Computed values

Experiment gives unstrained Zr3Al (Pm-3m) a band gap of 0 eV (a metal, no gap).
Q: What does r²SCAN give for orthorhombic Zr₃Al (No. 59) (cell parameters taken from Zr₃Sn)?
A: The computed band gap is 0.00 eV.

Q: What does HSE give for orthorhombic Si₃N₂O₃ (No. 63) (remark: doubtful: it relaxed to a cell whose proportions differ from the given one's by over 8%)?
A: The mean electron mass is 0.52 m_e.

Q: What does PBEsol+DMFT give for tetragonal lanthanum chromate(V) (LaCrO₄) (No. 88)?
A: The largest lasting moment of a d shell in the paramagnet is 0.917 μB, the largest instantaneous moment of a d shell is 1.784 μB and the mass enhancement of the quasiparticles is 2.147.

Task: estimate the vdW-DF2 result for rhombohedral Cu₂SnBr₆ (No. 148) (at 8 GPa).
Answer: lowest optical phonon at the zone centre (negative if imaginary) 31.67 cm⁻¹

Q: What does GGA-PBEsol give for rhombohedral Sc₂ZnAl₃ (No. 166)?
A: The volume is 17.3 Å³/atom.

Q: What does GGA-PBEsol give for La2Zn2AsP (C2/m)?
A: The volume is 20.9 Å³/atom.

Task: estimate the GGA-PBEsol result for LaTi2CoIr (Cmcm).
Answer: longitudinal speed of sound in a polycrystal 4.452 km/s, transverse speed of sound in a polycrystal 1.926 km/s and elastic Debye temperature 246.1 K

Q: What does HSE06+D3 give for COS (R3m) (at 3 GPa)?
A: The computed smallest direct gap is 5.861 eV.

Q: What does r²SCAN give for rhombohedral Zn₅Pb (No. 155)?
A: The volume is 18.7 Å³/atom.

Q: What does optPBE-vdW give for Si2TiS3Se3 (P3m1)?
A: The volume is 21.0 Å³/atom.

Q: What does rSCAN give for tetragonal Na₂InAlSe₄ (No. 82) (cell parameters taken from Ag₂InAlSe₄)?
A: The computed band gap is 2.79 eV.

Task: estimate the HSE result for tetragonal NiCuZnAl (No. 99).
Answer: computed band gap 0.00 eV

Task: estimate the GGA-PBEsol result for orthorhombic Sn₄SSe₂Te (No. 25).
Answer: volume 27.0 Å³/atom

Q: What does GGA-PBEsol give for T′-La2CuO4 (I4/mmm) (+2% biaxial strain in the (001) plane, other dimensions held)?
A: The resistivity from phonons at 300 K (in the basal plane) is 32.81 μΩ cm, the electron-phonon coupling constant λ is 0.255 and the electrons' mean free path at 300 K is 7.941 nm.

Q: What does HSE give for tetragonal MnZnGe (No. 129) (remark: not the ground state)?
A: The energy of formation is -0.03 eV/atom.

Task: estimate the GGA-PBEsol result for tetragonal Cd₂SnSiSb₄ (No. 121).
Answer: volume 32.0 Å³/atom

Task: estimate the r²SCAN result for rhombohedral Rb₂K₂CdP₂ (No. 166).
Answer: hole mass (harmonic mean over directions) 2.023 m_e

Task: estimate the LDA result for tetragonal GaAl₂P₂As (No. 119) (remark: doubtful: it includes the strain energy of another functional's geometry).
Answer: energy of formation -0.49 eV/atom

Q: What does r²SCAN give for monoclinic MgHfSiO₅ (No. 9) (at 8 GPa) (remark: without LO-TO splitting)?
A: The top optical phonon is 1038 cm-1.

Q: What does optB88-vdW give for cubic MgTi₂Ir (No. 225) (cell parameters taken from MgSc₂Ir)?
A: The density of states within about 0.2 eV of the Fermi level is 1.428 states/eV per atom and the mean Fermi velocity is 1.763 10⁵ m/s.

Task: estimate the r2SCAN+rVV10 result for HfCo2Cu (P4/mmm).
Answer: density of states within about 0.2 eV of the Fermi level 0.408 states/eV per atom, mean Fermi velocity 3.193 10⁵ m/s, spin polarisation near the Fermi level -86.55 % and largest spin moment on one atom 0.705 μB

Task: estimate the r²SCAN result for rhombohedral LaZrAs₂ (No. 166).
Answer: density of states within about 0.2 eV of the Fermi level 0.432 states/eV per atom, mean Fermi velocity 5.627 10⁵ m/s, Drude plasma energy (mean over directions) 4.227 eV, Drude plasma energy (in the basal plane) 4.306 eV, Drude plasma energy (along c) 4.065 eV and resistivity times mean free path, ρλ (mean over directions) 17.60 10⁻¹⁶ Ω m²

Q: What does r²SCAN give for monoclinic Au₂CrInO₄ (No. 12) (remark: not the ground state)?
A: The bulk modulus is 158 GPa.

Task: estimate the HSE result for orthorhombic InAl₃P₃Sb (No. 25) (under biaxial strain of +3% in the (001) plane, other dimensions fixed).
Answer: mean distance to the nearest neighbour 2.500 Å, shortest distance from Sb to its first shell of neighbours 2.654 Å and longest distance from Sb to its first shell of neighbours 2.654 Å

In the lab, CrSi2 (C40, P6222) at ambient pressure shows a = 4.42, c = 6.35 Å. In the lab, CrSi2 (P6222) at ambient pressure shows a density of 4.95 g/cm³ (300 K, bulk sample).
Task: estimate the r²SCAN result for hexagonal chromium disilicide (at 5 GPa).
Answer: lattice constant a 4.333 Å, lattice constant c 6.275 Å, density 5.280 g/cm³, mean distance to the nearest neighbour 2.436 Å, shortest distance from Si to its first shell of neighbours 2.435 Å and longest distance from Si to its first shell of neighbours 2.506 Å

When unstrained Zr2N2Se (P63/mmc) is measured, a = 3.64, c = 13.164 Å.
Q: What does HSE give for Zr2N2Se (P63/mmc) (+0.5% biaxial strain in the (0001) plane)?
A: The lattice constant a is 3.656 Å, the lattice constant c is 13.16 Å, the density is 6.312 g/cm³, the mean distance to the nearest neighbour is 2.303 Å, the shortest distance from Zr to its first shell of neighbours is 2.152 Å and the longest distance from Zr to its first shell of neighbours is 2.153 Å.

Task: estimate the r2SCAN+rVV10 result for tetragonal Ru₂CuAl (No. 99) (cell parameters taken from Ag₂CuAl).
Answer: density of states within about 0.2 eV of the Fermi level 0.573 states/eV per atom and mean Fermi velocity 1.971 10⁵ m/s

Task: estimate the r²SCAN result for In2Ga3P5 (R3m).
Answer: hole mass (harmonic mean over directions) 0.253 m_e

Task: estimate the r²SCAN result for tetragonal Cu₂SiO₄ (No. 122) (biaxial ε_∥ = -0.8%, (001) plane).
Answer: net moment 0.29 μB/atom

Task: estimate the r²SCAN result for orthorhombic Mg₃ZnO₄ (No. 65) (under biaxial strain of +2% in the (001) plane, other dimensions fixed).
Answer: computed band gap 3.88 eV

Q: What does PET-MAD-S 1.6 (machine-learned potential) give for α-zinc pyrovanadate (No. 15) (applied [010]–[100] shear of +0.75%)?
A: The energy relative to the unstrained cell is 0.063 meV/atom and the shear stress is 0.194 GPa.

Q: What does r²SCAN give for rhombohedral HfZrCrMo₃ (No. 160)?
A: The lowest optical phonon at the zone centre (negative if imaginary) is 138.2 cm⁻¹.